Simulation summary

DFT-PBE run on Hf2 N4 Nb1 Zr1 (space group Cmmm), -4.5% uniaxial strain along [001], other dimensions held finished: density of states N(E) averaged over approximately EF ± 0.2 eV = 0.339 states/eV per atom
DFT-PBE run on Co1 Ni1 Si2 (space group P2₁), +3% uniaxial strain along [001] finished: average volume per atom = 11.2 Å3/atom
optB86b-vdW run on Mo1 Nb1 Se4 (space group Pmma), at 2 GPa (remark: doubtful) finished: density of states N(E) averaged over approximately EF ± 0.4 eV = 0.515 states/eV per atom
DFT-PBE run on ScAl3O6 (space group Cm) (remark: doubtful) finished: electron band mass = 1.26 m_e
MACE-MPA-0 (machine-learned potential) run on alpha-sodium cobalt oxide finished: c44 = 50.35 GPa, Voigt-Reuss-Hill Poisson ratio ν_VRH = 0.237, polycrystalline longitudinal sound velocity = 5.799 km s⁻¹, transverse sound velocity vt of the polycrystalline aggregate = 3.406 km s⁻¹, Debye temperature from elastic constants = 521.6 K
DFT-PBEsol run on LiTaO₃ (lithium tantalate) (space group P4/mbm) finished: lowest q = 0 optical phonon frequency ν_opt (minus sign if imaginary) = -194.6 cm⁻¹, average electronic part of the relative permittivity = 5.463; vs observed: LiTaO3 (R3c): electronic permittivity 4.75 (single crystal, at 500 nm, along c, square of index near 500 nm, not long-wavelength limit)
MACE-MPA-0 (machine-learned potential) run on Bi5 In1 (space group P-62m) (remark: without LO-TO splitting) finished: highest phonon wavenumber at q = 0 (without LO–TO splitting) = 72 cm⁻¹
GW (G0W0 from PBE) run on monoclinic ZrO2 (space group P21/c) finished: calculated minimum direct band gap = 5.168 eV; vs observed: smallest direct gap 5.3 eV (monoclinic, electron energy loss spectroscopy)
DFT (r2SCAN) run on Mo1 S3 Se1 W1, 2D sheet, +1.6% uniaxial strain in its plane, at right angles to a shortest lattice vector, other dimensions held finished: hole eff. mass (directional harmonic avg.) = 2.217 m_e, energy relative to the unstrained structure = 3.060 meV per atom, σ2D (uniaxial, tensile positive) = 2.126 N/m
DFT (LDA) run on wurtzite-derived magnesium germanium nitride finished: longest N bond length in the first coordination shell = 2.085 Å
DFT (r2SCAN) run on K2FeAlF7 (space group Imma) finished: net magnetization = 0.00 μB/atom
DFT-PBEsol run on Ge4 Nb1 Ti1 (space group F222) finished: density of states N(E) averaged over approximately EF ± 0.2 eV = 0.331 states/eV per atom
DFT-PBEsol run on Cd1 O6 Zn5 (space group Cm) finished: average volume per atom = 12.5 Å3/atom
SevenNet-0 (machine-learned potential) run on Mo1 Si6 Ta1 W1 (space group Cm) finished: enthalpy of formation = -0.46 eV per atom
DFT-PBE run on Al3 O6 Y1 (space group C2/m), -1.5% biaxial strain in the (001) plane finished: longest Y bond length in the first coordination shell = 2.370 Å, out-of-plane strain normal to (001) = 1.032 %
DFT-PBEsol run on As2 Ga5 P2 Sb1 (space group I-4m2), +3.6% biaxial strain in the (001) plane, other dimensions held finished: energy relative to the unstrained structure = 26.23 meV per atom, direction-averaged in-plane stress σip (positive for tension) = 4.908 GPa
PET-OMat-S (machine-learned potential) run on Ge1 Nb3 Ni3 Si2 Sn1 (space group Pm) finished: lowest q = 0 optical phonon frequency ν_opt (minus sign if imaginary) = 77.28 cm⁻¹
LAK run on Au1 In1 Pd2 (space group Fm-3m), at 10 GPa finished: density of states N(E) averaged over approximately EF ± 0.2 eV = 0.353 states/eV per atom, ⟨vF⟩ = 9.731 10⁵ m/s
DFT-PBEsol run on Co1 Hf4 Ir3 Sb4 (space group P-43m) finished: average volume per atom = 19.9 Å3/atom
GFN1-xTB (tight binding) run on B6 N5 P1 (space group Cm), -1% biaxial strain in the (010) plane finished: calculated energy gap = 3.96 eV
PET-OMat-S (machine-learned potential) run on ZrS₂ (zirconium disulfide) (space group P-3m1) (remark: doubtful: it includes the strain energy of another functional's geometry) finished: enthalpy of formation = -1.54 eV per atom; vs observed: formation enthalpy -135.3 kcal/mol (298 K)
DFT-PBEsol run on Co1 Ge1 Pt1 Si1 (space group Pm), at 7.5 GPa finished: average volume per atom = 13.2 Å3/atom
DFT (r2SCAN) run on In1 Sb1 Se2 Te1, 2D sheet, on the lattice of BiSbSe2Te finished: calculated energy gap = 0.90 eV
HSE06@PBE run on NaLaZr2O6 (space group P4/mmm) finished: calculated energy gap = 4.97 eV